Computed values

Task: estimate the GGA-PBEsol result for ordered Sn₀.₂Ge₀.₁Si₀.₇ (R3m).
Answer: formation energy 0.11 eV per atom

Task: estimate the HISS result for PdAgZn2 (Fm-3m).
Answer: bulk modulus 122 GPa

Q: What does DFT-LDA give for PdCu₂ (C2/m) (under 8 GPa)?
A: The volume is 11.6 Å³ per atom.

Task: estimate the HSE result for PbTiO₃ (P2₁/m) ((100)-plane biaxial strain: -3%).
Answer: volume 15.0 Å³ per atom
Experimentally, unstrained PbTiO3 (P4mm) has a volume of 12.63 Å³/atom (diffraction).

Q: What does optB86b-vdW give for CoPtNi2 (F222)?
A: The calculated band gap is 0.00 eV.

Task: estimate the PBE0-1/3 result for CuInTe₂ (Pmn2₁) (remark: doubtful: it includes the strain energy of another functional's geometry).
Answer: energy relative to the I-42d structure 58.67 meV/atom

Q: What does r²SCAN give for ordered In₀.₇₅Ga₀.₂₅P₀.₇₅Sb₀.₂₅ (R3m) ([11̄00] axis strained uniaxially by +3%)?
A: The mean transverse strain is -0.737 %.

Q: What does r²SCAN give for TaRu5 (P4/mmm) (on the lattice of TaCu5)?
A: The density of states within about 0.2 eV of the Fermi level is 1.010 states/eV per atom, the Drude plasma energy (mean over directions) is 7.496 eV, the Drude plasma energy (in the basal plane) is 8.264 eV, the Drude plasma energy (along c) is 5.655 eV, the resistivity times mean free path, ρλ (mean over directions) is 5.123 10⁻¹⁶ Ω m² and the resistivity times mean free path, ρλ (in the basal plane) is 4.142 10⁻¹⁶ Ω m².

Task: estimate the BEEF-vdW result for PtCu (Pm-3m).
Answer: volume 14.1 Å³ per atom

Task: estimate the HISS result for SrZnO₂ (Cmcm).
Answer: volume 13.6 Å³ per atom
Experiment gives SrZnO2 (Pnma) a volume of 13.90 Å³/atom (diffraction).

Q: What does HSE give for CsLiSnBr₄Cl₂ (C2) ((001)-plane biaxial strain: -2%)?
A: The lowest optical phonon at the zone centre (negative if imaginary) is 27.30 cm⁻¹.

Task: estimate the PBEsol+D3 result for Hg₃Se₂Te (P3m1).
Answer: volume 30.1 Å³ per atom